cubic zirconium tungstate (P2$_{1}$3)
functional: BLYP
isotropic shear modulus: 31.0 GPa
aggregate Young's modulus: 82.9 GPa
isotropic Poisson's ratio: 0.337
C$_{11}$: 134 GPa
C$_{12}$: 60.0 GPa
C$_{13}$: 60.0 GPa
experiment: C11 161.8 GPa (0 K, resonant ultrasound), C12 75.5 GPa (0 K, resonant ultrasound)

scheelite-type barium tungstate
functional: vdW-DF2
atomic volume: 18.0 Å3/atom

tetragonal potassium copper fluoride (I4/mcm)
functional: r²SCAN-L
unit-cell parameter a: 5.832 Å
cell length c: 7.851 Å
experiment: a = 5.863, c = 7.847 Å (diffraction)

PbFeO(BO3) (Pnma)
functional: vdW-DF-cx
unit-cell parameter a: 6.531 Å
cell parameter along the b axis: 5.904 Å
cell length c: 8.778 Å
experiment: a = 6.984, b = 5.974, c = 8.345 Å (diffraction, on the paper's own axes)

CuHg(SeO$_{3}$)$_{2}$ (P2$_{1}$/c)
functional: LAK
ΔE$_{f}$: -0.81 eV/atom

cubic spinel cadmium chromite
functional: PBE
ΔE$_{f}$: -1.73 eV/atom

BaHo2CuO5 (Pnma)
functional: PBE0
ΔE$_{f}$: -2.88 eV/atom

HgTe (F-43m)
functional: HSEsol
isotropic shear modulus: 16.4 GPa
aggregate Young's modulus: 44.1 GPa
isotropic Poisson's ratio: 0.341
C$_{11}$: 58.8 GPa
C$_{12}$: 39.8 GPa
C$_{13}$: 39.8 GPa
experiment: shear modulus 14.6 GPa (290 K, Hill average from single-crystal stiffnesses), Young's modulus 39.4 GPa (290 K, Hill average from single-crystal stiffnesses), Poisson's ratio 0.344 (isotropic average of measured elastic constants), C11 53.61 GPa (single crystal, 298 K), C12 36.6 GPa (zinc blende, 300 K)

C15 HfZn$_{2}$
functional: LDA
spin magnetic moment of Hf: 0.10 Bohr magnetons

rock-salt VO (Fm-3m)
functional: HSEsol
calculated direct band gap: 3.30 eV

lithium gadolinium fluoride (LiGdF$_{4}$) (I4$_{1}$/a)
functional: RPBE
spin magnetic moment of Gd: 6.84 Bohr magnetons

1T-PtS2 (P-3m1)
functional: PET-MAD (a learned potential that was trained on r²SCAN), at its own relaxed structure and not DFT's
ΔE$_{f}$: -0.46 eV/atom
experiment: formation enthalpy -26 kcal/mol, or -0.376 eV/atom (298 K)

LaPdBi (F-43m)
functional: r²SCAN+rVV10, corrected for spin-orbit coupling
ΔE$_{f}$: -1.07 eV/atom

KBOC (K$_{3}$B$_{6}$O$_{10}$Cl) (R3m)
functional: B3LYP
unit-cell parameter a: 10.127 Å
cell length c: 9.067 Å
experiment: a = 10.062, c = 8.836 Å (X-ray diffraction)

cubic diamond (carbon)
functional: HSEsol
calculated direct band gap: 7.03 eV
experiment: smallest direct gap 7.02 eV (diamond, single crystal, 295 K, type IIb, optical)

dichromium nitride (Cr$_{2}$N) (P-31m)
functional: revTPSS
ΔE$_{f}$: -0.39 eV/atom
experiment: formation enthalpy -0.38 eV/atom (298 K)